DFT results

Pr$_{4}$Mg$_{3}$Rh$_{2}$ intermetallic (P2/m) by r2SCAN => D$_{calc}$ 5.76 g/cm3, energy above the lowest-energy combination of other phases 31 meV atom⁻¹, electronic density of states at the Fermi level N(E$_{F}$) 0.61 per eV per atom
Ti$_{2}$CS MAX phase by r2SCAN+rVV10 => formation energy -1.47 eV per atom
Sr$_{4}$MoO$_{6}$ (strontium molybdenum oxide) (R$\bar{3}$c), (11$\bar{2}$0) facet by HSE06, as a correction to r2SCAN+rVV10 => E$_{vac}$ − E$_{VBM}$ (HSE06) 2.25 eV, electron affinity χ of the lowest-energy surface calculated with HSE06 0.48 eV
Pd$_{6}$AuZn intermetallic (Fm$\bar{3}$m) by r2SCAN => B$_{0}$ 176 GPa
Co$_{2}$Ir intermetallic (Cm) by r2SCAN+rVV10 => computed VBM–CBM gap 0.00 eV
TaNb$_{4}$Se$_{2}$S$_{2}$ (C2/m) by LDA => D$_{calc}$ 8.33 g/cm3, energy above the lowest-energy combination of other phases 7 meV atom⁻¹, electronic density of states at the Fermi level N(E$_{F}$) 0.46 per eV per atom
FeB-type LaCu, (210) facet by r2SCAN+rVV10 => vacuum work function 3.12 eV
Ti3H2 (Immm), (013) surface by r2SCAN => vacuum work function 4.40 eV
Sb$_{2}$Te$_{3}$ (antimony(III) telluride) (Pnma) by HSE06+D3 => average volume per atom 30.6 Å³/atom [experiment: Sb2Te3 (R-3m): volume 31.24 Å³/atom (diffraction)]
Gd4PbSb2 (I-42d), (001) surface by r2SCAN+rVV10 => vacuum work function 3.73 eV
K$_{2}$Zn$_{5}$As$_{4}$ (potassium zinc arsenide) (Cmcm), (100) facet by the study of adsorption in HSE06+D4 (starting from r2SCAN's structures) (remark: at this coverage) => energy change on hydrogen adsorption using the HSE06 hybrid functional with Grimme's D4 dispersion 0.43 eV
CaTiAs$_{2}$ (calcium titanium arsenide) (R$\bar{3}$m) by r2SCAN => shear modulus of elasticity 48 GPa, elastic modulus (E) 120 GPa
Bi4Te3Se3 (R3m), interstitial Ca by a hydrogen-like model (on r2SCAN+rVV10's band mass) (remark: a hydrogen-like estimate) => donor level below the CBM 0.00 eV, trap depth of the deepest defect level, relative to the nearest band edge 0.00 eV
Ti$_{16}$Ge$_{8}$Si$_{24}$C (P1), treated as non-magnetic by r2SCAN => computed VBM–CBM gap 0.00 eV
MgHf3N (Cmcm) by HSE06 => computed VBM–CBM gap 0.00 eV
Pb$_{4}$SnTe$_{5}$ (lead tin telluride) (R$\bar{3}$m), (10$\bar{1}$7) facet by PET-MAD => E$_{ads}$(H$_{2}$S, molecular) (MLIP energies and geometries) -0.46 eV